Computed values

## ordered Mg₀.₂₅Cd₀.₂₅Hg₀.₅Te (Pmm2)
PET-MAD-S 1.6 (machine-learned potential) results
remark: without LO-TO splitting
ω_max(Γ): 249 cm⁻¹

## HfSnSi₂O₈ (I4̄m2)
DFT-PBEsol results
m_h* (harmonic average over directions): 2.275 m_0

## Ca₄SnAs (I4mm)
MACE-MPA-0 (machine-learned potential) results
lowest optical phonon frequency at Γ (imaginary shown as negative): 66.09 cm⁻¹

## TaNbCN (Pm), ε_[100] = +3%, uniaxial
DFT-r2SCAN results
length of lattice vector a: 5.877 Å
b: 3.238 Å
lattice constant c: 5.768 Å
ρ_calc: 9.072 g/cm³
mean nearest-neighbor separation: 2.032 Å
minimum first-shell distance around N: 2.017 Å

## ordered SnHf₀.₅Ti₀.₅O₃ (Amm2)
HSE03 results
calculated bandgap: 2.76 eV

## FeCo5 (Cm), +5.4% shear strain between [001] and [010]
MACE-MPA-0 (machine-learned potential) results
strain energy per atom: 6.273 meV per atom
shear component of the stress tensor: 3.391 GPa

## GaAl2N3 (P3m1), +2% uniaxial strain along [0001]
DFT-PBEsol results
avg. transverse strain ε_T: -0.306 %

## LiNbO3-type lithium tantalate
DFT-r2SCAN results
cell volume per atom: 10.5 A^3/atom
experiment: volume = 10.57 Å³/atom (293 K, diffraction)

## CaHfAl5Sb5 (Cm), -0.5% biaxial strain in the (010) plane
DFT-PBEsol results
cell volume per atom: 22.6 A^3/atom

## Li₂TiWO₆ (P4/m)
DFT-PBEsol results
ΔE_f: -2.46 eV/atom

## lead selenite (PbSeO₃), 2D form, +3% in-plane biaxial strain
PET-OMat-S (machine-learned potential) results
strain energy per atom: 5.477 meV per atom
avg. in-plane σ_2D (tension > 0): 0.660 N/m

## Nb₄C₃N (Pm3̄m)
PET-MAD-S 1.6 (machine-learned potential) results
arithmetic mean of the Voigt and Reuss shear moduli: 115.0 GPa
Young's modulus (Voigt–Reuss–Hill average): 298.0 GPa
elastic constant C11: 528.3 GPa
elastic constant C12: 101.2 GPa
elastic constant C44: 73.97 GPa

## Ga₂AlPAs₂ (Imm2), ε_biax = +1% in the (001) plane, all other strains zero
HSE06@PBE results
calculated bandgap: 1.68 eV

## antimony trisulfide (Sb₂S₃), 2D form
DFT-HSE06 results
calculated bandgap: 1.79 eV

## nickel(II) telluride (NiTe) (P6₃/mmc), same cell size and shape as CrTe
DFT-PBEsol results
calculated bandgap: 0.00 eV

## Cs₂CuInCl₆ (P3̄m1)
DFT (LDA) results
remark: doubtful: it includes the strain energy of another functional's geometry
ΔE_f: -1.54 eV/atom

## PtSeTe (P3m1)
PET-OMAD-S (machine-learned potential) results
remark: doubtful: it includes the strain energy of another functional's geometry
ΔE_f: -0.38 eV/atom

## SnSSe, 2D form
HSEsol results
calculated bandgap: 1.60 eV

## ScInGa₂O₆ (R3)
MACE-MPA-0 (machine-learned potential) results
arithmetic mean of the Voigt and Reuss shear moduli: 70.41 GPa
Young's modulus (Voigt–Reuss–Hill average): 184.1 GPa
elastic constant C11: 291.7 GPa
elastic constant C12: 142.6 GPa
elastic constant C13: 92.34 GPa
elastic constant C33: 223.9 GPa

## YScGa₄N₆ (Cm), (001) biaxial strain, ε = +2.4%
DFT-PBE results
m_h* (harmonic average over directions): 1.539 m_0
strain energy per atom: 11.60 meV per atom
mean in-plane stress σ_∥ (positive = tensile): 6.048 GPa

## BiPd (Cmc2₁)
optB88-vdW results
electronic DOS in a window of about ±0.4 eV centered on the Fermi energy: 0.448 states/eV per atom

## ZrSiC₂ (P3m1)
WC results
electron effective mass: 3.26 m_0

## rock-salt ZrC (Fm-3m)
DFT-PBE results
incompressibility: 225 GPa
experiment: bulk modulus = 223 GPa (cubic, 293 K, polycrystal average from single-crystal data)

## ordered Ba₀.₈Sr₀.₂ZrO₃ (Cmmm)
DFT-PBE results
first-shell Zr bond distance (max.): 2.119 Å

## ordered Cd₀.₅Zn₀.₅S (P3m1)
Stillinger-Weber (force field) results
cell volume per atom: 22.1 A^3/atom

## Cs2SiF6 (Fm-3m), on the lattice of Tl2SiF6
DFT-r2SCAN results
remark: without LO-TO splitting
ω_max(Γ): 732 cm⁻¹
experiment: unstrained Cs2SiF6 (Fm-3m): highest zone-centre phonon = 723 cm⁻¹ (powder, infrared absorption in Nujol mull)

## NbCo2Mo (P4mm), on the lattice of NbW2Mo
DFT-PBEsol results
intraband plasma energy for polarisation parallel to the c axis: 3.144 eV
⟨ρλ⟩ (orientational average): 11.45 10⁻¹⁶ Ω m²
ab-plane ρ × λ: 9.710 10⁻¹⁶ Ω m²
bulk resistivity × MFP, c direction: 17.81 10⁻¹⁶ Ω m²

## Ga₂ScSbSe₂Te₄, 2D form
DFT-PBEsol results
electronic DOS in a window of about ±0.2 eV centered on the Fermi energy: 0.288 states/eV per atom

## Sn (Pm-3m)
DFT-PBE results
remark: doubtful
electronic DOS in a window of about ±0.2 eV centered on the Fermi energy: 0.598 states/eV per atom

## CrMoC₂ (R3̄m), (0001) biaxial strain, ε = +1%
DFT (LDA) results
calculated bandgap: 0.00 eV

## ScIn2N3 (P3m1)
DFT-PBEsol results
cell volume per atom: 15.1 A^3/atom

## ordered Hf₀.₅Ti₀.₅O₂ (P4/nbm)
DFT-PBEsol results
remark: doubtful
m_h* (harmonic average over directions): 2.507 m_0